GGA-PBEsol gives Mn substituting for Fe (next to 4 Co, 4 Ni and 4 Pd) in Fe3CoPd4Ni4 (Pmm2) (16.7% Mn) a density of states within about 0.4 eV of the Fermi level of 0.862 states/eV per atom, a spin polarisation near the Fermi level of -49.63 %, a net spin moment of the cell of 29.48 μB and a largest spin moment on one atom of 3.174 μB.

rSCAN gives a layered α-lithium aluminate(11-20) slab (9.8 Å thick film) (remark: doubtful: it includes the strain energy of another functional's geometry) a surface energy of 2.33 J/m2.

GGA-PBEsol predicts that the (010) surface of HfTiSi2 (P21/m) (7.4 Å film) has a mean distance to the nearest neighbour of 2.483 Å, a distance between the film's outermost nuclei of 5.719 Å and a shortest distance between two atoms of 2.362 Å.

AM05 gives a neutral Mg vacancy defect (next to 1 S and 3 Se) in trigonal MgZnSSe (P3m1) (48-atom host supercell) (remark: doubtful: the moment doesn't fit the electron count, so bands are partly filled on this k-mesh) a net spin moment of the cell of 0.918 μB and a largest spin moment on one atom of 0.204 μB.

GGA-PBE predicts that a 2D sheet of hexagonal WSeTe (P63mc) (2 layers thick) (remark: doubtful) has an electron affinity of 4.43 eV.

HSE06 hybrid DFT predicts that a wurtzite aluminum phosphide(10-10) slab (P63mc) (10.1 Å thick film) has a calculated smallest direct gap of 2.708 eV. When bulk AlP (F-43m) is measured, the smallest direct gap is 3.56 eV (300 K).

AM05 gives the (111) surface of L12 PdNi3 (Pm-3m) (6.3 Å film) a density of states within about 0.2 eV of the Fermi level of 2.076 states/eV per atom, a spin polarisation near the Fermi level of -77.99 % and a largest spin moment on one atom of 0.778 μB.

PET-OMat-S (machine-learned potential) predicts that orthorhombic FeNiF4 (Cmmm) has a lowest optical phonon at the zone centre (negative if imaginary) of 75.17 cm⁻¹.

HSE06@PBE predicts that a 2D sheet of Janus SnSSe (3 layers thick) has a calculated band gap of 1.27 eV. When SnSSe (alloy, P-3m1) is measured, the band gap is 1.59 eV (nanostructure, diffuse reflectance).

HSEsol predicts that trigonal Cd2SeTe (P3m1) has a calculated band gap of 0.91 eV.

r2SCAN meta-GGA gives a tetragonal AuPS4(100) slab (I-4) (13.1 Å thick film) an electron affinity of 5.36 eV.

RPBE gives monoclinic LaYNb2O8 (C2) (remark: doubtful: it includes the strain energy of another functional's geometry) a formation energy of -3.00 eV/atom.

DFT-LDA gives rhombohedral Al2PAs (R3m) a calculated band gap of 1.27 eV.

GGA-PBE predicts that a monoclinic Ni2GeSi(010) slab (P21/m) (3.4 Å thick film) has a mean distance to the nearest neighbour of 2.259 Å, a distance between the film's outermost nuclei of 3.101 Å and a shortest distance between two atoms of 2.218 Å.

PBE+D3(BJ) gives a trigonal GeSiCSn(11-20) slab (P3m1) (7.5 Å thick film) an electron affinity of 4.38 eV.

GGA-PBEsol predicts that a neutral Se vacancy in BaSe (I4/mmm) (under -0.75% of biaxial strain in the (001) plane, 32-atom cell) (remark: doubtful: the moment doesn't fit the electron count, so bands are partly filled on this k-mesh) has a net spin moment of the cell of 0.750 μB and a largest spin moment on one atom of 0.010 μB.